Calculations on Sr2GaSn (space group Pmc21) with r2SCAN meta-GGA yield a density of 4.58 g/cm3 and a cohesive energy (E_coh) of 3.08 eV per atom.
Calculations on Ca(ClO2)2 (space group #2) with r²SCAN, of the electrons alone yield a n_max − n_min of 0.358 and a real part of the refractive index of 1.791.
With r2SCAN meta-GGA, we obtain for RhBeB (space group #31) a net spin moment of 0.00 μB/atom.
In experiments on BaCl2 (Fm-3m), the volume is 32.95 Å³/atom (diffraction). With r2SCAN meta-GGA, we obtain for BaCl2 (space group #129) a cell volume per atom of 30.4 Å^3/atom.
With r²SCAN+rVV10, we obtain for LaIBr2 (space group #63) a ΔHf of -2.11 eV per atom.
With a switching path (energies and Berry phases in r²SCAN+rVV10), we obtain for InO(OH) (space group Pmn21) an intrinsic coercive field of 25.0 MV/cm.
With DFT (PBEsol), we obtain for Sr2Ge2Bi (space group Cmmm) a clean-limit coherence length of 333 nm, a λep⟨(ħω)²⟩ of 81 meV², a Fermi-surface variation of the superconducting energy gap Δ of 64 %, a defect-free London length λL of 70 nm and an Allen–Dynes logarithmic average frequency of 8.8 meV.
With r2SCAN meta-GGA, we obtain for LaCuAsH (space group #156) a cell volume per atom of 16.6 Å^3/atom.